PBEsol run on kyawthuite (BiSbO4) (space group No. 15), -1% biaxial strain parallel to (001) finished: static k value = 21.5; vs expt.: unstrained BiSbO4 (C2/c): static permittivity = 20.1 (powder, dielectric measurement at 1 MHz)
PBEsol run on ScAlN2 (space group Cm), on the lattice of InAlN2 finished: static k value = 11.9